{"formula": "AlB₂P₃", "sg": "I-4m2, no. 119", "xc": "RPBE", "computed band gap [eV]": 0.73}
{"formula": "RuFe₂Ni", "sg": "P4/mmm, no. 123", "xc": "GGA-PBEsol", "remark": "doubtful: it includes the strain energy of another functional's geometry", "energy of formation [eV per atom]": 0.17}
{"formula": "Rb₈Se₃S", "sg": "Pm-3m, no. 221", "xc": "GGA-PBE", "static permittivity": 6.5}
{"formula": "hexagonal germania(0001) surface", "case": "film thickness 9.5 Å", "xc": "GGA-PBEsol", "surface energy [J/m²]": 0.67}
{"formula": "B1 zirconium carbide(001) surface", "case": "film thickness 14.0 Å", "xc": "GGA-PBE", "work function [eV]": 4.05, "experiment": "ZrC (Fm-3m): work function 3.8 eV"}
{"formula": "Sb₄SeS₅", "case": "2D slab", "xc": "GGA-PBEsol", "remark": "doubtful: the cell and its end members may not have kept one structure", "energy of mixing from Sb2S3 and Sb2Se3 as such sheets [meV/atom]": 1.783}
{"formula": "Al₄Sb₃As", "sg": "P-43m, no. 215", "case": "neutral interstitial As, 32-atom supercell", "xc": "GGA-PBEsol", "remark": "doubtful: the moment doesn't fit the electron count, so bands are partly filled on this k-mesh", "net spin moment of the cell [μB]": 0.856, "largest spin moment on one atom [μB]": 0.105}
{"formula": "BaS2", "sg": "Cmcm", "case": "(001) surface, 15.0 Å film", "xc": "GGA-PBEsol", "ionization potential [eV]": 3.78}
{"formula": "vacancy-ordered double perovskite cesium tin(IV) chloride(111) surface", "case": "film thickness 18.6 Å", "xc": "HSE06@PBE", "computed smallest direct gap [eV]": 4.147, "experiment": "bulk Cs2SnCl6 (Fm-3m): optical gap 4.53 eV (powder, diffuse reflectance)"}
{"formula": "manganese disulfide (MnS₂)", "sg": "Pa-3, no. 205", "case": "neutral Mn vacancy, 24-atom supercell, Mn-rich conditions", "xc": "MACE-MPA-0 (machine-learned potential)", "defect formation energy [eV]": 1.59}
{"formula": "NbMoAs4", "sg": "P1", "xc": "r²SCAN", "lattice constant a [Å]": 3.375, "lattice constant b [Å]": 4.908, "lattice constant c [Å]": 7.045, "density [g/cm³]": 7.679, "mean distance to the nearest neighbour [Å]": 2.588, "mean distance from Nb to its 11 nearest neighbours [Å]": 2.846}
{"formula": "MoSTe", "sg": "Cm, no. 8", "case": "2D slab, 2-layer", "xc": "GGA-PBE", "remark": "doubtful", "ionization potential [eV]": 4.49}
{"formula": "NbW(010) surface", "sg": "Cmme, no. 67", "case": "film thickness 9.1 Å", "xc": "GGA-PBE", "remark": "doubtful: it includes the strain energy of another functional's geometry", "surface energy [J/m²]": 2.70}
{"formula": "Hf₅AlN₈", "sg": "Pm, no. 6", "case": "two dopants in close proximity", "xc": "GGA-PBEsol", "interaction energy of the pair (negative for attraction) [eV]": 0.315}
{"formula": "Ba₂CaB₂O₆(100) surface", "sg": "C2/m, no. 12", "case": "film thickness 12.6 Å", "xc": "HSE06@PBE", "electron affinity [eV]": 0.83}
{"formula": "GeSb₂SeTe₃", "case": "2D slab", "xc": "GGA-PBEsol", "remark": "doubtful", "ionization potential [eV]": 4.95}
{"formula": "Ga₂BAs₃", "sg": "P3m1, no. 156", "case": "neutral interstitial B, 24-atom supercell", "xc": "PBE0", "remark": "doubtful", "net spin moment of the cell [μB]": 0.500, "largest spin moment on one atom [μB]": 0.050}
{"formula": "orthorhombic silver indium sulfide", "xc": "DFT-LDA", "computed band gap [eV]": 0.27, "experiment": "band gap 2.01 eV (10 K, photoluminescence)"}
{"formula": "α-tin monoxide", "sg": "P4/nmm, no. 129", "case": "substitutional Cu on the Sn site, biaxial ε∥ = -0.75% on (001), doping level 1/16", "xc": "PBE+D3(BJ)", "lattice constant a [Å]": 3.808, "lattice constant c [Å]": 4.773, "mean distance from the doped site to its 4 nearest neighbours [Å]": 1.971, "change in volume per atom [%]": -0.143}
{"formula": "bismuth (Bi)", "case": "(11-20) slab, thickness of about 14 Å, with substitution of the outermost Bi by Ge", "xc": "r²SCAN", "remark": "doubtful", "density of states within about 0.2 eV of the Fermi level [states/eV per atom]": 0.216}
{"formula": "CdO", "sg": "Fm-3m", "case": "(001) surface, 7.2 Å film", "xc": "SevenNet-l3i5 (machine-learned potential)", "surface energy [J/m²]": 0.52, "experiment": "CdO (Fm-3m): mean surface energy 0.5 J/m² (rough surface enthalpy from heat of dissolution of powder, heat of solution calorimetry)"}
{"formula": "TiSnAs₂Te₂", "sg": "Imm2, no. 44", "xc": "GGA-PBE", "energy of formation [eV per atom]": -0.25}
{"formula": "PdAgCuIn(11-20) surface", "sg": "P3m1, no. 156", "case": "film thickness 4.6 Å", "xc": "PW91", "remark": "doubtful: it includes the strain energy of another functional's geometry", "surface energy [J/m²]": 0.97}
{"formula": "PtAu(10-10) surface", "sg": "R-3m, no. 166", "case": "film thickness 5.7 Å", "xc": "GGA-PBEsol", "density of states within about 0.2 eV of the Fermi level [states/eV per atom]": 1.051}
{"formula": "V₂RuCoGe₂(100) surface", "sg": "Pmn2₁, no. 31", "case": "film thickness 9.4 Å", "xc": "GGA-PBEsol", "density of states within about 0.2 eV of the Fermi level [states/eV per atom]": 1.049}
{"formula": "SnPtS₄", "sg": "P3m1, no. 156", "xc": "PBE+D3(BJ)", "computed widest gap near the Fermi level [eV]": 0.422, "computed gap between filled and empty levels [eV]": 0.422}
{"formula": "MgFeB₄", "sg": "P6/mmm, no. 191", "xc": "SevenNet-l3i5 (machine-learned potential)", "lowest optical phonon at the zone centre (negative if imaginary) [cm⁻¹]": 113.8}
{"formula": "TiSn₃S₈", "sg": "R-3m, no. 166", "xc": "DFT-LDA", "computed widest gap near the Fermi level [eV]": 0.447, "computed gap between filled and empty levels [eV]": 0.447}
{"formula": "BaNiSe₂", "sg": "R-3m, no. 166", "xc": "GGA-PBEsol", "lattice constant a [Å]": 4.088, "lattice constant c [Å]": 19.48}
{"formula": "ScNbB2", "sg": "Pmc21", "case": "neutral Sc-on-Nb antisite, 32-atom cell, from the pure elements", "xc": "PET-OMAD-S (machine-learned potential)", "defect formation energy [eV]": 0.65}
{"formula": "InGa₂As₃(100) surface", "sg": "Imm2, no. 44", "case": "film thickness 10.2 Å", "xc": "GGA-PBEsol", "mean distance to the nearest neighbour [Å]": 2.481, "distance between the film's outermost nuclei [Å]": 8.884, "shortest distance between two atoms [Å]": 2.436}
{"formula": "NiFe", "sg": "P-6m2", "case": "(11-20) surface, 4.9 Å film", "xc": "RPBE", "net moment [μB per atom]": 1.80}